DFT results

Task: estimate the MS2 result for B31 manganese phosphide.
Answer: density of states within about 0.2 eV of the Fermi level 0.441 states/eV per atom, spin polarisation near the Fermi level -53.61 % and largest spin moment on one atom 1.571 μB
In experiments on it, the ordered moment is 1.3 μB (for Mn).

Q: What does r²SCAN give for Ti2As2O (Cmcm)?
A: The calculated band gap is 0.0 eV.

Q: What does PBE give for N-site C (C_N) (next to 6 Nb) in NbZrN2 (P-3m1) (1 in 16)?
A: The substitution energy is 0.9 eV.

Q: What does HSE06@PBE give for a two-dimensional crystal of Re3Se4Cl (P-1) (1 layer)?
A: The electron affinity is 4.9 eV.

Task: estimate the PBEsol result for the (110) surface of zinc-blende AlP (F-43m) (7.7 Å film).
Answer: calculated band gap 1.3 eV
Measurements on bulk AlP (zincblende, F-43m) find a band gap of 2.42 eV (300 K, indirect).

Q: What does PBE give for the (11-20) surface of VN (P63/mmc) (6.9 Å film)?
A: The calculated band gap is 0.0 eV.
Measurements on bulk VN (NaCl type, Fm-3m) find a band gap of 0 eV (a metal, no gap).

Task: estimate the GLLB-SC result for Pb3CaI8 (P-3m1).
Answer: calculated smallest direct gap 4.397 eV

Q: What does r2SCAN+D3(BJ) give for a neutral P vacancy defect (Vac_P) in AlB2N2P (Cm) (36-atom cell) (remark: doubtful)?
A: The net spin moment of the cell is 0.333 μB and the largest spin moment on one atom is 0.046 μB.

Q: What does HSE03 give for gamma-tellurium dioxide (0 1 0) (P2_12_12_1) (10.2 Å film)?
A: The electron affinity is 2.7 eV.

Q: What does optB86b-vdW give for neutral interstitial H (H_i) in Si3Ge2Sn (P3m1) (24-atom cell)?
A: The calculated widest gap near the Fermi level is 0.231 eV and the calculated gap between filled and empty levels is 0.000 eV.

Q: What does LDA give for Sn4Pb4S4Te3Se (I4/mmm)?
A: The density is 7.178 g/cm³, the mean distance to the nearest neighbour is 2.984 Å, the lattice constant a is 8.503 Å, the lattice constant c is 12.12 Å, the mean distance from Se to its 6 nearest neighbours is 2.946 Å and the mean distance from Te to its 6 nearest neighbours is 3.037 Å.

Task: estimate the mBJ result for SnGeSi4O12 (C2).
Answer: electron effective mass 0.61 electron masses

Q: What does PBEsol give for Mn-site Zn (Zn_Mn) in Ni5CoFeMn (P4/mmm) (1 in 4)?
A: The density of states within about 0.4 eV of the Fermi level is 0.923 states/eV per atom, the spin polarisation near the Fermi level is -20.51 %, the net spin moment of the cell is 37.27 μB and the largest spin moment on one atom is 3.015 μB.

Task: estimate the PBE+D3(BJ) result for a two-dimensional crystal of Bi2MnTe4 (R-3m) (2 layers) (remark: not the ground state).
Answer: ionization energy 4.5 eV

Task: estimate the PBE result for L12 InNi3.
Answer: lattice constant a 3.744 Å, density 9.201 g/cm³, mean distance to the nearest neighbour 2.648 Å and shortest distance between two atoms 2.648 Å
Experiment gives it a = 3.75 Å (powder).

Q: What does PBEsol give for Sb substituting for Sn in Si4Ge3Sn (P1) (1 in 4)?
A: The calculated gap between filled and empty levels is 0.000 eV.

Q: What does PBE0 give for AlGa2P3 (I-4m2)?
A: The calculated band gap is 3.0 eV.

Task: estimate the PBE result for NiPt5Si3 (0 1 0) (Amm2) (16.9 Å film) (remark: doubtful: it includes the strain energy of another functional's geometry).
Answer: surface energy 1.4 J/m²

Q: What does PET-OMat-S (machine-learned potential) give for CoMn2O3 (0 0 1) (Immm) (4.5 Å film)?
A: The surface energy is 1.3 J/m².

Task: estimate the r²SCAN result for Si substituting for Sc in ScAl2N3 (P63mc) (1 in 6) (remark: doubtful: it includes the strain energy of another functional's geometry).
Answer: substitution energy 1.9 eV

Task: estimate the PET-MAD-S 1.6+D3(BJ) (machine-learned potential) result for the (001) surface of rock-salt CaS (Fm-3m) (5.6 Å film).
Answer: surface energy 0.7 J/m²

Q: What does PBE give for N-site C (C_N) (site 4 of 4) in GeSi2N4 (R3m) (1 in 16)?
A: The lattice constant a is 5.623 Å, the lattice constant c is 13.97 Å, the mean distance from the doped site to its 4 nearest neighbours is 1.945 Å and the change in volume per atom is 1.041 %.

Q: What does PBEsol give for a sheet of Hf4S3TeSe4?
A: The electron affinity is 5.1 eV.

Task: estimate the PBEsol result for a two-dimensional crystal of hexagonal molybdenum ditelluride (2 layers) (remark: doubtful).
Answer: hole mass (harmonic mean over directions) 6.438 m_e

Task: estimate the PBE+D3(BJ) result for I substituting for Te (next to 3 V) in WVS2Te2 (P3m1) (1 in 8).
Answer: net spin moment of the cell 1.667 μB and largest spin moment on one atom 0.376 μB

Task: estimate the r²SCAN result for a two-dimensional crystal of GST124 (R3m) (1 layer) (remark: doubtful).
Answer: ionization energy 5.2 eV

Q: What does HSE06 give for Cd3SeTe2 (P3m1)?
A: The calculated smallest direct gap is 1.294 eV.

Q: What does PBE+D3(BJ) give for a neutral Se-on-Ta antisite in WTaS3Se (P3m1) (24-atom cell) (remark: doubtful)?
A: The density of states within about 0.4 eV of the Fermi level is 0.204 states/eV per atom.

Q: What does GFN1-xTB (tight binding) give for Si5C4Sn (P1)?
A: The volume is 13 Å³ per atom.

Q: What does LDA give for trigonal tellurium (0001) (9.9 Å film)?
A: The work function is 4.6 eV.
In experiments on Te (P3121), the work function is 4.7 eV (polycrystal, preferred literature value).

Task: estimate the PBEsol result for the (110) surface of AlSb (F-43m) (13.1 Å film).
Answer: surface energy 0.6 J/m²

Task: estimate the SevenNet-l3i5 (machine-learned potential) result for Heusler SnFe2Ti (1 1 0) (Fm-3m) (8.4 Å film).
Answer: surface energy 1.2 J/m²